Simulation summary

* trigonal Al7GeRe4 (#153): r²SCAN energy of formation -0.31 eV per atom
* orthorhombic In3S2Se2 (#74): r²SCAN energy of formation -0.64 eV per atom
* Ga2O3 (R-3): r²SCAN energy of formation -2.01 eV per atom [measured: Ga2O3 (C2/m): formation enthalpy -1089 kJ/mol, or -2.258 eV/atom (298 K, Kubaschewski thermochemical tables)]
* hexagonal Ba3P (#193): r2SCAN+rVV10 energy of formation -0.70 eV per atom
* hexagonal zirconium nitride (#194): r²SCAN energy of formation -1.82 eV per atom [measured: ZrN (Fm-3m): formation enthalpy -1.89 eV/atom (298 K)]
* cubic Al8HfIr16Sc7 (#225): r²SCAN energy of formation -1.08 eV per atom
* L10 CoPt (#123): r²SCAN energy of formation -0.14 eV per atom
* cubic BRh6Zr2 (#225): r²SCAN energy of formation -0.88 eV per atom
* rhombohedral AuGa2Te4 (#166): optB86b-vdW energy of formation -0.11 eV per atom
* marcasite lithium superoxide: r²SCAN energy of formation -0.99 eV per atom
* Ag3Au2In (P-3m1): r²SCAN energy of formation -0.10 eV per atom
* LaCoN2 (I-42d): r²SCAN energy of formation -0.58 eV per atom
* Hf2B2Bi (P-6m2): r²SCAN energy of formation -0.58 eV per atom
* tetragonal Al2B8Cl3NaO18Sr4 (#102): r²SCAN energy of formation -2.89 eV per atom
* monoclinic CuFeLiS4Sn (#7): r²SCAN energy of formation -0.69 eV per atom
* trigonal In5S6 (#164): r²SCAN energy of formation -0.70 eV per atom [measured: In5S6 (phase not stated): formation enthalpy -185 kcal/mol (298 K)]
* tetragonal PtSb2Sr4 (#122): r²SCAN energy of formation -1.10 eV per atom
* LaGaN2 (P21/c): r²SCAN energy of formation -1.04 eV per atom
* cubic As4In6MgSe4 (#216): r2SCAN+rVV10 energy of formation -0.55 eV per atom
* rhombohedral Li5Tl2 (#166): r²SCAN energy of formation -0.27 eV per atom
* tetragonal Ac4S3Sb (#139): r²SCAN energy of formation -2.04 eV per atom
* TlAgZn2As2S6 (I-42m): r²SCAN energy of formation -0.45 eV per atom
* tetragonal CaNaO8ReW (#82): r²SCAN energy of formation -2.40 eV per atom
* orthorhombic LaSb3V (#57): r2SCAN+rVV10 energy of formation -0.74 eV per atom